Crystal, Space group, System, experiment, Theory, Remark, Result
GaIn₂Sb₃, No. 44, "(100) surface, 9.0-Å-thick slab", -, r2SCAN meta-GGA, -, calculated bandgap energy 0.91 eV
BeCd4Se2Te3, Cm, "(010) surface, 8.7 Å film", -, PBEsol+D3, doubtful: it includes the strain energy of another functional's geometry, surface energy γ 0.51 J m-2
NiP₂O₆, No. 162, -, -, GGA-PBEsol, not the ground state, lattice parameter along the a axis 4.484 angstrom; unit-cell parameter c 4.358 angstrom
CdO, Fm-3m, -, "formation enthalpy = -258.4 kJ/mol (298 K, Kubaschewski thermochemical tables)", GGA-PBEsol, doubtful: it includes the strain energy of another functional's geometry, formation enthalpy -1.07 eV/atom
TiHfCN, R3m, -, -, r²SCAN+SOC, doubtful: it includes the strain energy of another functional's geometry, formation enthalpy -1.52 eV/atom
NbNiO₄, No. 13, -, -, HSE06 hybrid DFT, -, magnetic moment 0.17 μB/atom
zinc-blende InP, F-43m, -, band gap = 1.35 eV (300 K), GGA-PBE, -, calculated bandgap energy 0.66 eV
GaTlSeTe, No. 160, "2D sheet, 1-layer slab", -, HSEsol, -, calculated E_g (direct) 1.946 eV
MoNbCN, No. 156, "substitutional O on the C site, with 25% oxygen", -, GGA-PBE, -, average DOS within approximately ±0.4 eV of the Fermi level 0.418 states/eV per atom
AlInBAs₃, No. 156, "substitutional Cd on the In site, on 1 of 4 sublattice sites", -, rev-vdW-DF2, doubtful: it includes the strain energy of another functional's geometry, energy of substitution 0.26 eV
Cu₂Ni, No. 71, "(100) surface, 3.7-Å-thick slab", -, GGA-PBE, doubtful, average DOS within approximately ±0.2 eV of the Fermi level 0.921 states/eV per atom
Ga₆Se₅S, -, "substitutional As on the Se site (site 5 of 5) in a sheet, on 1 of 15 sublattice sites", -, PBE+D3(BJ), doubtful, IP 5.30 eV
Cd₄Te₃S, No. 215, -, -, PBEsol+D3(BJ), -, calculated bandgap energy 0.55 eV
Cr2MoB12, Immm, -, -, GGA-PBEsol, -, mass density 4.751 g/cc; mean nearest-neighbour distance 1.823 angstrom; lattice parameter along the a axis 4.808 angstrom; b 5.570 angstrom; unit-cell parameter c 8.604 angstrom; mean Cr–neighbor distance (12 nearest neighbors) 2.181 angstrom
Mo₂W₂NbC₅, No. 156, "substitutional Mn on the W site (site 2 of 2), on 1 of 8 sublattice sites", -, GGA-PBEsol, -, energy of substitution 0.87 eV
W₄Ge₃Si₅, No. 38, "neutral Si vacancy (next to 1 Ge, 4 Si and 5 W), 24-atom host supercell, chemical potentials taken from the elemental phases", -, r2SCAN meta-GGA, -, formation enthalpy 2.50 eV
NiFe₂Bi₃S₈, No. 160, -, -, PW91, doubtful, average DOS within approximately ±0.4 eV of the Fermi level 0.678 states/eV per atom; spin polarization near the Fermi level -6.20 %; maximum site-projected spin moment 3.134 μB
Al₂WHf₃C₂, No. 156, -, -, GGA-PBEsol, -, formation enthalpy -0.58 eV/atom
TaWSe4, C2/m, "sheet, 2 layers", -, optB88-vdW, -, average DOS within approximately ±0.2 eV of the Fermi level 0.529 states/eV per atom
Li₄Cl₃Br, No. 166, -, -, PBE+D3(BJ), -, V/N 16.9 Å³ per atom
Ca2N, R-3m, "(11-20) surface, 8.9 Å film", Ca2N (R-3m): work function = 3.5 eV (photoemission), WC, -, work function 2.34 eV
hexagonal Pt₂Si, -, "(101̄0) surface, 5.6-Å-thick slab", -, r2SCAN meta-GGA, -, calculated bandgap energy 0.00 eV
ScKSTe, No. 160, "(112̄0) surface, 8.1-Å-thick slab", -, PET-OMat-S (machine-learned potential), -, surface energy γ 0.32 J m-2
half-Heusler ScAuSn, F-43m, -, -, HSE06 hybrid DFT, -, calculated bandgap energy 0.32 eV